hybrid DFT (HSE06) gives Cd1 Li1 Na1 O4 Ti1 (space group I-4, no. 82) ((001) biaxial strain, ε = +1.5%) a calculated E_g (direct) of 5.302 eV.
hybrid DFT (HSE06) predicts that chalcopyrite LiInTe2 (space group I-42d, no. 122) ((110) biaxial strain, ε = +0.8%) has a calculated E_g (direct) of 2.240 eV. Experiment gives unstrained LiInTe2 (chalcopyrite, I-42d) a band gap of 1.46 eV.
hybrid DFT (HSE06) predicts that wurtzite BeO (space group P63mc) (-1% uniaxial strain along [11-20]) has a calculated E_g (direct) of 9.588 eV. In the lab, unstrained BeO (P63mc) shows a band gap of 10.6 eV.
TASK gives F2 H3 (space group P1, no. 1) (P = 4.5 GPa) a calculated E_g (direct) of 12.39 eV.
DFT-PBEsol gives zinc-blende SiC (under +1.5% shear between [110] and [001]) a calculated E_g (direct) of 4.357 eV. Experimentally, unstrained SiC (3C, F-43m) has a smallest direct gap of 6.0 eV (298 K).
evGW0@r2SCAN gives Pb2CdO2I2 (space group C2/m) a calculated E_g (direct) of 3.285 eV.
hybrid DFT (HSE06) gives B3N2P (space group P3m1) a calculated E_g (direct) of 2.754 eV.
GW (G₀W₀@r2SCAN) predicts that Ba1 H1 I1 O1 (space group P6_3mc, no. 186) (P = 1.5 GPa) has a calculated E_g (direct) of 6.247 eV.
WC gives LiO (space group P-6m2) a calculated E_g (direct) of 2.068 eV. In experiments on LiO (P63/mmc), the optical gap is 3.0 eV (powder, 295 K, UV/Vis diffuse reflectance).
GW (G₀W₀@HSE06) predicts that H2HgNCl (space group Pmma) (+1% uniaxial strain along [010]) has a calculated E_g (direct) of 5.263 eV.
r2SCAN+D3(BJ) gives Ga2Te3 (space group I41md) a calculated E_g (direct) of 1.444 eV.
vdW-DF3-opt2 gives Al1 I6 Rh1 (space group C2, no. 5) a calculated E_g (direct) of 1.345 eV.
B3PW91 predicts that As1 K1 Na2 (space group Fm-3m, no. 225) has a calculated E_g (direct) of 1.820 eV.
GW (G₀W₀@HSE06) predicts that Al4 B1 P5 (space group R3m, no. 160) has a calculated E_g (direct) of 2.261 eV.
HSE06+D3 predicts that gamma′-GaSe (space group R-3m) (-4.5% biaxial strain in the (0001) plane) has a calculated E_g (direct) of 2.988 eV, a strain energy of 41.51 meV/atom and a mean in-plane stress (negative in compression) of -6.338 GPa. Experimentally, unstrained GaSe (P-6m2) has a smallest direct gap of 2.13 eV (10 K, quoted from Cingolani 1988).
vdW-DF2 predicts that F5 V1 (space group P4/n, no. 85) (P = 1.5 GPa) has a calculated E_g (direct) of 3.097 eV.
GW (G₀W₀@HSE06) gives wurtzite AlAs (space group P6_3mc, no. 186) (under uniaxial strain of +2.4% in the [0001] direction) a calculated E_g (direct) of 3.042 eV. As measured, unstrained AlAs (F-43m) has a smallest direct gap of 3.02 eV (at room temperature).
DD-r2SCANH predicts that SiO2 (space group I4/m) has a calculated E_g (direct) of 10.93 eV. In the lab, SiO2 (P42/mnm) shows an optical gap of 8.75 eV (single crystal, 290 K, optical absorption threshold).
PBE0 predicts that Ge1 Si4 Sn1 (space group P3m1, no. 156) has a calculated E_g (direct) of 1.626 eV.
hybrid DFT (HSE06) gives F6 Rh1 Tl1 (space group R-3, no. 148) a calculated E_g (direct) of 2.934 eV, an isotropic shear modulus μ (Hill approximation) of 22.18 GPa, a Young's modulus (Voigt–Reuss–Hill average) of 53.29 GPa, a single-crystal elastic constant C11 of 50.97 GPa, a single-crystal elastic constant C12 of 2.08 GPa and a single-crystal elastic constant C13 of 29.85 GPa.
B3PW91 gives Ga4AlSb5 (space group Imm2) (+2.25% shear strain between [001] and [010]) a calculated E_g (direct) of 1.024 eV. Experiment gives Al0.2Ga0.8Sb (alloy, F-43m) a band gap of 0.94 eV (300 K, cast ingot, p-type 8.6e17 to 2.8e18 cm-3, optical).
revPBE0+SOC gives Bi1 Na1 O6 Sc2 (space group R3, no. 146) (P = 8 GPa) a calculated E_g (direct) of 4.500 eV.
TPSSh predicts that Br2 H1 K1 (space group R-3m, no. 166) (under uniaxial strain of -2.4% in the [1-100] direction) has a calculated E_g (direct) of 5.609 eV.
LC-ωPBE predicts that Ge1 Na2 Pb1 Se4 (space group Cm, no. 8) ((010) biaxial strain, ε = +1.5%) has a calculated E_g (direct) of 6.819 eV.